Calculated properties

Crystal, Space group, System, Functional, Remark, Result, observed
CuO, -, "sheet, on the lattice of SnO", SevenNet-l3i5 (machine-learned potential), doubtful, highest zone-centre vibration of the computed cell 577.6 cm⁻¹, -
Cu3PS4, Pmc21, -, PET-OMAD-S (machine-learned potential), -, highest zone-centre vibration of the computed cell 474.2 cm⁻¹; energy relative to the Pmn21 order 116.4 meV/atom, -
tetragonal LaBiAl2O6, P4/nbm, -, MACE-MPA-0 (machine-learned potential), -, highest zone-centre vibration of the computed cell 711.2 cm⁻¹; energy relative to the I-42m order 1.106 meV/atom, -
MnTe, R-3m, -, LDA, -, highest zone-centre vibration of the computed cell 167.4 cm⁻¹; largest spin moment on one atom 4.358 μB, "MnTe (hexagonal NiAs type, P63/mmc): ordered moment 4.8 μB (for Mn, neutron diffraction)"
tetragonal GaBi (gallium bismuthide), P4/nmm, -, PBE+D3(BJ), -, highest zone-centre vibration of the computed cell 153.2 cm⁻¹, -
trigonal GeHfO4, P-3m1, "ordering with P3m1 symmetry, 38% of pairs unlike", SevenNet-0 (machine-learned potential), -, highest zone-centre vibration of the computed cell 1033 cm⁻¹; energy relative to the P-6m2 order 73.53 meV/atom, -
orthorhombic ordered BaSi1.5Ge0.5, C222, -, SevenNet-0 (machine-learned potential), -, highest zone-centre vibration of the computed cell 345.5 cm⁻¹; energy relative to the Imm2 order -12.43 meV/atom, -
tetragonal Ag2SnCl6, P4/mnc, -, MACE-MPA-0 (machine-learned potential), -, highest zone-centre vibration of the computed cell 343.9 cm⁻¹, -